Calculated properties

compound	symmetry	case	theory	remark	result	measured
ReMoW2Se7S	-	two-dimensional (2D) nanosheet	MACE-MPA-0 (machine-learned potential)	-	formation energy from the elements -0.54 eV/atom	-
BP	P63/mmc	two-dimensional (2D) nanosheet, 2-layer	r2SCAN+rVV10	-	CBM depth below vacuum 4.71 eV	-
GaN	-	(110) film, about 8 Å thick, with In for the outermost Ga	WC	-	CBM depth below vacuum 4.76 eV	-
Cd6S5Se	Cm	sulfur-site arsenic (AsS) (site 5 of 5), x_As = 20%	r2SCAN	-	cell parameter a 22.35 Å; b-axis length 4.086 Å; c lattice constant 6.951 Å; average bond length at the dopant site (4 nearest neighbors) 2.643 Å; per-atom volume change ΔV/V0 1.624 %	-
ordered SnSe1.75S0.25	P3m1	-	r2SCAN+rVV10	-	formation energy from the elements -0.46 eV/atom	-
InAs	-	(110) film, about 11 Å thick, with Sb for the outermost As	PBE	-	CBM depth below vacuum 3.90 eV	-
SnGe2SeTe2	P3m1	(11-20) surface, 6.3 Å film	LAK	-	CBM depth below vacuum 4.13 eV	-
In2PSb	P3m1	(11-20) surface, 4.4 Å film	RPBE	-	valence band maximum below the vacuum level 4.99 eV	-
AgO	P21/c	-	revTPSS	doubtful: the gap is so narrow that the bands may be crossed or inverted	calculated VBM–CBM gap 0.07 eV	band gap = 1.0 eV (lower end of a quoted experimental range)
SnZrBa2O6	Fm-3m	-	WC	doubtful: it includes the strain energy of another functional's geometry	mixing energy relative to BaZrO3 and BaSnO3 in the Pm-3m structure -28.77 meV atom⁻¹	-
Hf3TiO8	I-42m	neutral Ti-on-Hf antisite (8-fold site), 24-atom cell	PBEsol	-	avg. 1NN radial relaxation around the defect (+ outward, − inward) -0.050 Å; maximum host-atom displacement Δr_max 0.071 Å	-
Al6FeMo	C2/m	(010) slab, 9.1 Å thick layer	SevenNet-l3i5 (machine-learned potential)	-	surface energy per unit area 1.50 J m-2	-
Sc3Al2InN6	Cm	-	PET-MAD-S 1.6+D3(BJ) (machine-learned potential)	-	formation energy from the elements -1.56 eV/atom	-
B2 MgAu	-	neutral antisite magnesium on the gold sublattice (MgAu), Au-rich limit, 32-atom supercell	MACE-MPA-0 (machine-learned potential)	-	defect formation enthalpy ΔHf 2.12 eV	-
ZnSnMg2O4	I4mm	(110) slab, 4.3 Å thick layer	PBE	-	valence band maximum below the vacuum level 4.54 eV	-
wurtzite BeTe	-	-	LDA	-	calculated widest band gap in the vicinity of the Fermi level 2.149 eV; calculated ε(lowest unoccupied) − ε(highest occupied) 2.149 eV	BeTe (F-43m): band gap = 2.8 eV (indirect)
ordered Sc0.5In0.5N	P-4m2	-	PBE	-	V/N 15.3 Å³ per atom	-
PdSn4	Ccce	(110) surface, 5.6 Å film	WC	-	WF 4.31 eV	-
HfTiCrN3	Imm2	-	r2SCAN+rVV10	-	electronic density of states near the Fermi level (within about 0.2 eV) 0.300 states/eV per atom; spin polarization near EF -25.40 %; largest single-site spin moment (m_max) 2.815 μB	-
Heusler InAu2Lu	-	(110) slab, 4.9 Å thick layer	r2SCAN	-	electronic density of states near the Fermi level (within about 0.2 eV) 0.541 states/eV per atom	-
WMoSe4	C2/m	sheet, 2 layers	HSE06@PBE	-	CBM depth below vacuum 3.49 eV	-
Ag	Fm-3m	(111) slab, 7.2 Å thick layer	AM05	doubtful	electronic density of states near the Fermi level (within about 0.2 eV) 0.330 states/eV per atom	-
TiAgTlCsF6	F-43m	-	PBE	doubtful	electronic density of states near the Fermi level (within about 0.4 eV) 0.454 states/eV per atom; spin polarization near EF 77.28 %; largest single-site spin moment (m_max) 0.725 μB	-
tetragonal CrB	-	(110) slab, 6.1 Å thick layer	r2SCAN	-	avg. NN distance rNN 1.905 Å; z_max − z_min of the slab's atomic positions 5.113 Å; shortest interatomic distance 1.717 Å	-
Al3Ga2In3N8	Pm	nitrogen-site carbon (CN) (site 5 of 8), x_C = 6.25%	PBEsol	doubtful: the moment doesn't fit the electron count, so bands are partly filled on this k-mesh	total magnetization of the cell 0.730 μB; largest single-site spin moment (m_max) 0.196 μB	-
GaIn2Sb3	Imm2	(010) slab, 20.3 Å thick layer	LAK	-	CBM depth below vacuum 4.00 eV	-
NaLi7F8	Fm-3m	-	SevenNet-0+D3(BJ) (machine-learned potential)	-	G_VRH 39.71 GPa; E_Hill 97.78 GPa; stiffness matrix element C11 107.3 GPa; stiffness matrix element C12 37.35 GPa; stiffness matrix element C44 43.22 GPa; maximum phonon frequency at Γ (simulation cell) 522.5 cm^-1	-
NiCuSrAs2	I-4m2	-	AM05	doubtful: it includes the strain energy of another functional's geometry	formation energy from the elements -0.59 eV/atom	-
alpha-Zr	P63/mmc	(11-20) surface, 8.0 Å film	r2SCAN+rVV10	-	electronic density of states near the Fermi level (within about 0.4 eV) 1.189 states/eV per atom	-
WNbS4	Pmmn	-	optB88-vdW	-	calculated VBM–CBM gap 0.00 eV	-
VTiHfN3	P3m1	neutral antisite titanium on the hafnium sublattice (Ti_{Hf}), cell size N_atoms = 24	WC	-	electronic density of states near the Fermi level (within about 0.4 eV) 0.469 states/eV per atom	-
Zn2CdMgTe4	Cm	-	SevenNet-l3i5 (machine-learned potential)	-	bulk modulus 39 GPa	-